Computed values

- BaGeNi₂ in P6₃/mmc, #194: HISS average DOS within approximately ±0.2 eV of the Fermi level 0.593 states/eV per atom
- CGaHfMn in P6̄m2, #187, ferromagnetic: PBEsol magnetic moment 0.31 μB/atom
- Ba₂H₂S in I4/mmm, #139: PET-MAD-S 1.6 (machine-learned potential) G_VRH 20.82 GPa, Hill-averaged Young's modulus 53.28 GPa, C11 87.35 GPa, C12 10.79 GPa, C13 21.09 GPa, C33 82.28 GPa
- MnPPd₅ in P4/mmm, #123: MACE-MPA-0 (machine-learned potential) (remark: without LO-TO splitting) maximum zone-center phonon frequency (no LO-TO splitting) 296 cm⁻¹
- CoGaAl2 in Cmcm, -2% biaxial strain in the (010) plane: r2SCAN longest Al–neighbour distance in the first coordination sphere 2.406 Å, strain along the (010) plane normal 1.463 %
- C₅NbTa₃ in Cm, #8: PBEsol+DMFT calculated energy band gap 0.00 eV
- LiSnCl3 in Pm: SevenNet-l3i5 (machine-learned potential) frequency of the lowest Γ-point optical mode (negative values denote imaginary frequencies) 35.66 cm⁻¹
- O₄Sr₂W in I4/mmm, #139, +2% isotropic strain within the (100) plane: r2SCAN calculated energy band gap 0.00 eV
- Ag₄MgTi in Cmmm, #65, +1.5% [100] uniaxial strain, lateral dimensions fixed: HSE12 calculated energy band gap 0.00 eV
- CdNi₄Y in F4̄3m, #216, +0.5% isotropic strain within the (001) plane: PET-OMat-S (machine-learned potential) E_strained − E_unstrained 0.447 meV per atom, ⟨σ∥⟩ (tension positive) 0.980 GPa
- CoNi₃Si₄Y₂ in P4̄m2, #115: MS-PBEl average DOS within approximately ±0.2 eV of the Fermi level 0.409 states/eV per atom, spin polarization near the Fermi level 15.05 %, largest local spin magnetic moment μ_spin 0.753 μ_B
- SSeSi in P2, #3, constrained to the GeSSe lattice: r2SCAN+D3(BJ) mean nearest-neighbour distance 2.228 Å, average Si-site bond length (4 nearest neighbors) 2.248 Å
- ilmenite O₃SnZn: M05-2X calculated energy band gap 7.05 eV [experimental value: band gap = 3.7 eV (powder, optical absorption)]
- BaCu₃O₅Sr in C2/m, #12, C2/m ordered phase, 80% dissimilar pairs: LDA (remark: doubtful: it includes the strain energy of another functional's geometry) total energy with respect to the Amm2-ordered phase -2.755 meV per atom
- Zr5Bi in Cmmm: PET-MAD-S 1.6 (machine-learned potential) G_VRH 29.11 GPa, Hill-averaged Young's modulus 78.70 GPa, polycrystalline Poisson's ratio ν (Hill average) 0.352, aggregate compressional wave velocity VP 4.008 km/s, transverse sound velocity vt of the polycrystalline aggregate 1.915 km/s, Debye temperature derived from elastic moduli 224.9 K
- ordered Ga₀.₂Al₀.₈N in I4/m, #87, uniaxial [100] strain of -1.5%: DD-r2SCANH calculated energy band gap 5.50 eV
- Hf₃Te₈V in R3̄m, #166: rev-vdW-DF2 (remark: doubtful) average DOS within approximately ±0.4 eV of the Fermi level 0.574 states/eV per atom, largest local spin magnetic moment μ_spin 0.000 μ_B, spin polarization near the Fermi level 39.48 %
- GaLaN₂ in P3₁21, #152, uniaxial [0001] strain of -2.4%: DD-r2SCANH calculated energy band gap 4.12 eV
- C₁₀H₆O₆ in C2/c, #15, pressurized to 4.5 GPa: r2SCAN+D3(BJ) electron band mass 2.08 m_e
- Cs₂I₆Th in Fm3̄m, #225: PET-OMat-S (machine-learned potential) aggregate compressional wave velocity VP 1.604 km/s, transverse sound velocity vt of the polycrystalline aggregate 0.860 km/s, Debye temperature derived from elastic moduli 76.30 K
- AlGaHgSe₃Te in P1, #1: PBEsol formation enthalpy -0.51 eV/atom
- Y6ScGaN8 in P2/m: PBEsol (remark: doubtful: the gap is so narrow that the bands may be inverted) electron band mass 0.17 m_e
- SrMgLiSi2 in P42/mmc, on the lattice of SrMgZnSi2: PBEsol mean nearest-neighbour distance 2.646 Å, average Li-site bond length (4 nearest neighbors) 2.658 Å
- B-O₅Ta₂, uniaxial [100] strain of +2.25%: HSE06 atomic volume 12.1 Å³/atom [experimental value: unstrained O5Ta2 (Pmmm): volume = 12.73 Å³/atom (diffraction)]